We ran r2SCAN meta-GGA on Sr2Ir3PtSn4 [P-4m2, no. 115] and found that its N_4d(E_F) of Sr in states/(eV·Sr atom) is 0.51, its N_5d(E_F) of Ir in states/(eV·Ir atom) is 0.77, its N_5d(E_F) of Pt in states/(eV·Pt atom) is 0.48, its N_5s(E_F) of Sn in states/(eV·Sn atom) is 0.058 and its N_5p(E_F) of Sn in states/(eV·Sn atom) is 0.50.

When CsRb2TeF [P4/mmm, no. 123] is calculated with r2SCAN+rVV10, the electron density-of-states effective mass is 0.30 m0, the effective density of states at the conduction band edge at 300 K is 4.2e+18 cm^-3, the energy of the next conduction band above the lowest one is 0.19 eV, the m_h* is 1.1 m0, the hole DOS effective mass is 1.9 m0 and the effective density of states at the valence band edge at 300 K is 6.5e+19 cm^-3.

When Co5ZnGa4 [P4/mmm, no. 123] is calculated with r2SCAN meta-GGA, the N_3d(E_F) of Co in states/(eV·Co atom) is 0.43, the N_3d(E_F) of Zn in states/(eV·Zn atom) is 0.020, the N_4s(E_F) of Ga in states/(eV·Ga atom) is 0.007 and the N_4p(E_F) of Ga in states/(eV·Ga atom) is 0.083.

When W2Ni3Si [Amm2, no. 38] is calculated with r2SCAN meta-GGA, the intraband plasma frequency is 2.51 eV, the Fermi-surface rms average of v_F is 2.09 ×10⁵ m/s, the λ × ρ_0 is 17.7 ×10⁻¹⁶ Ω m², the lowest free-carrier plasma energy is 2.09 eV, the plasma frequency along the direction where it is highest is 2.84 eV and the resistivity × MFP along the best axis is 13.5 ×10⁻¹⁶ Ω m².

When C6H14Cl2N2O2Pt [Pc, no. 7] is calculated with r2SCAN+rVV10, the average Bader charge of N is -0.67 e, the average Bader charge of H is 0.13 e, the average Bader charge of Pt is 0.75 e, the average Bader charge of C is 0.21 e, the average Bader charge of O is -0.73 e and the average Bader charge of Cl is -0.52 e.

When Cu6AmO8Cl [Fm-3m, no. 225] is calculated with r2SCAN+U, the imaginary part of the interband dielectric function at 0.5 eV is 9.5, the imaginary part of the interband dielectric function at 0.75 eV is 5.8, the imaginary part of the interband dielectric function at 1 eV is 2.1, the imaginary part of the interband dielectric function at 1.25 eV is 0.75, the imaginary part of the interband dielectric function at 1.5 eV is 0.67 and the imaginary part of the interband dielectric function at 2 eV is 3.4.

When Ra2CoF6 [I4/mmm] is calculated with r2SCAN+U, the formation energy is -3.54 eV per atom.

We ran r2SCAN+rVV10 on C8H10MnN4O6 [P21/c] and found that its electric field gradient V_zz at Mn is 3.18 ×10²¹ V/m², its η of the EFG at Mn is 0.58, its abs(C_Q) for Mn is 25.4 MHz and its highest-frequency Mn NQR line is 7.19 MHz.

When Sc3Rh3Ga8 [Immm, no. 71] is calculated with r2SCAN meta-GGA, the Ga 4p PDOS per atom integrated over occupied states is 2.3 and the barycentre of the filled part of the Ga 4p band referenced to the Fermi energy is -3.52 eV.

When Sr2Ir3PtSb4 [P-4m2] is calculated with r2SCAN meta-GGA, the R(450 nm) is 40 %, the R(550 nm) is 43 %, the R(633 nm) is 51 % and the R(650 nm) is 53 %.

When CuScSb2S5 [Cmc21, no. 36] is calculated with r2SCAN+rVV10, the average Bader charge of Cu is 0.51 e, the average Bader charge of Sc is 1.84 e, the average Bader charge of Sb is 1.27 e and the average Bader charge of S is -0.98 e.

We ran r2SCAN meta-GGA on YbO2 [C2/m] and found that its electron m* (∥ b) is 15 m0 and its electron effective mass in a direction tilted 2 degrees from the a axis is 30 m0.

We ran r2SCAN meta-GGA on MnIrS3 [R-3, no. 148] and found that its C15 is -11.2 GPa.

When CoAmO3 [C2/m, no. 12] is calculated with r2SCAN+U, the magnitude of the Am spin magnetic moment with spin-orbit coupling is 5.27 μB and the net spin moment with SOC is 5.83 μB per formula unit.

We ran r2SCAN+rVV10 shifted to the HSE06 gap on C8H10N4NiO6S2 [P-1, no. 2] and found that its lowest photon energy with direct absorption coefficient α_dir ≥ 1 μm⁻¹ is 3.84 eV, its theoretical absorption threshold measured from the band-gap energy is 0.25 eV, its lowest photon energy with direct absorption coefficient α_dir ≥ 10 μm⁻¹ is 4.52 eV, its α_dir(589 nm) is 0.00 per μm and its ideal solar conversion efficiency of a 0.5 micron thick PV cell without phonon-assisted absorption is 0.3 %.

When La3Au9Sn2 [Immm, no. 71] is calculated with r2SCAN meta-GGA, the ρλ along the worst axis is 30.1 ×10⁻¹⁶ Ω m².

Measurements on CeAsSe (Pnma) find a volume of 24.82 Å³/atom (295 K, diffraction). We ran r2SCAN meta-GGA on CeAsSe [Pnma, no. 62] and found that its atomic volume is 25.0 Å3/atom.

When Ti3Cu4 [I4/mmm, no. 139] is calculated with r2SCAN meta-GGA, the imaginary part of the interband dielectric function at 0.5 eV is 22, the imaginary part of the interband dielectric function at 0.75 eV is 18, the imaginary part of the interband dielectric function at 1 eV is 30, the imaginary part of the interband dielectric function at 1.25 eV is 26, the imaginary part of the interband dielectric function at 1.5 eV is 32 and the imaginary part of the interband dielectric function at 2 eV is 26.

When the 119Sn Mössbauer spectrum of Ba2SnSbTe5 [Cmc21] is calculated with r2SCAN+rVV10, the isomer shift (IS) at the Sn site relative to CaSnO3 or SnO2 is 2.56 mm/s, the quadrupolar splitting for Sn is 0.63 mm/s, the electric field gradient V_zz at Sn is -6.75 ×10²¹ V/m² and the η of the EFG at Sn is 0.88.

When SrPt5 [P6/mmm] is calculated with r2SCAN meta-GGA, the intraband plasma frequency is 4.70 eV, the Fermi-surface rms average of v_F is 5.47 ×10⁵ m/s, the λ × ρ_0 is 13.1 ×10⁻¹⁶ Ω m², the lowest free-carrier plasma energy is 4.44 eV, the plasma frequency along the direction where it is highest is 5.19 eV and the resistivity × MFP along the best axis is 10.1 ×10⁻¹⁶ Ω m².

We ran r2SCAN meta-GGA on CsCl-type CaTl and found that its C11 is 50.2 GPa, its C12 is 30.3 GPa and its C44 is 31.9 GPa.

When Ca2GaSi [P21/m, no. 11] is calculated with r2SCAN meta-GGA, the formation energy is -0.59 eV per atom.

We ran r2SCAN meta-GGA on Au5Zn3 [P4/mmm, no. 123] and found that its ρλ along the worst axis is 14.1 ×10⁻¹⁶ Ω m².

When BaCaZn2 [P4/mmm, no. 123] is calculated with r2SCAN meta-GGA, the Ba 5p PDOS per atom integrated over occupied states is 6.0, the barycentre of the filled part of the Ba 5p band referenced to the Fermi energy is -14.07 eV, the Zn 3d PDOS per atom integrated over occupied states is 10 and the barycentre of the filled part of the Zn 3d band referenced to the Fermi energy is -7.20 eV.